First-principles data

[MS-B86bl] tetragonal RbAgMg2Sb2 [P4mm, no. 99]: volume per atom = 32.6 Å³/atom
[MACE-MPA-0 (machine-learned potential)] triclinic CuAgAl2S2Se2 [P1, no. 1]: bulk elastic modulus = 61 GPa
[optB86b-vdW] trigonal MoVS2Se2 [P3m1, no. 156], under 4 GPa: density of states within about 0.2 eV of the Fermi energy = 0.355 states/eV per atom, spin polarization near E_F = -34.42 %, highest spin moment of any atom = 0.640 Bohr magnetons
[r2SCAN+D3(BJ)] rhombohedral MgTe [R-3m, no. 166], under uniaxial strain of -3% in the [11-20] direction: calculated minimum direct energy gap = 2.882 eV; vs measured: unstrained MgTe (F-43m): band gap = 3.6 eV
[SevenNet-l3i5 (machine-learned potential)] Ca2SnGeS4 [P2/m]: volume per atom = 23.6 Å³/atom
[hybrid DFT (HSE06)] Na2HgSiS4 [I-42m]: calculated E_gap = 2.31 eV
[r2SCAN+D3(BJ)] tetragonal MgAl2Se4 [I-4, no. 82] (remark: doubtful): hole effective mass (harmonic mean over directions) = 1.101 mₑ
[HSE03+SOC] tetragonal ZrTiZnGa [I-4m2, no. 119]: calculated E_gap = 0.00 eV
[DFT (PBEsol)] rhombohedral CoNi2Mn [R-3m, no. 166]: heat of formation = 0.05 eV per atom
[hybrid DFT (HSE06)] Ti2V2C3N [Cmmm]: calculated E_gap = 0.00 eV
[r2SCAN+rVV10] α′-CoFe, +2.4% biaxial strain in (110), no Poisson relaxation: magnetization M = 2.43 μB per atom; vs measured: unstrained CoFe (CuZn type, Pm-3m): saturation moment per atom = 2.35 μB (0 K, ordered state)
[PET-OMAD-S (machine-learned potential)] Sr4GeSn [R-3m]: heat of formation = -0.57 eV per atom
[r2SCAN+D3(BJ)] monoclinic Ca4H6BrCl [C2/m, no. 12]: heat of formation = -1.21 eV per atom
[DFT (PBEsol)] orthorhombic Sc3GeSe2 [Immm, no. 71], under uniaxial strain of -1.5% in the [100] direction: lowest optical phonon frequency at Γ (imaginary shown as negative) = 102.4 cm⁻¹
[MN15] monoclinic Fe2Al3Ga [C2, no. 5], under biaxial strain of +0.5% in the (001) plane: calculated E_gap = 2.04 eV
[OFR2] orthorhombic BaCdLa2O5 [Immm, no. 71], in the BaMgLa2O5 lattice: calculated minimum direct energy gap = 2.446 eV